First-principles data

Compound & Symmetry & Method & Average volume per atom [Å3/atom] & experimental value \\
\hline
zinc-blende GaP & F-43m & MACE-MPA-0 (machine-learned potential) & 20.9 & volume 20.24 Å³/atom (diffraction) \\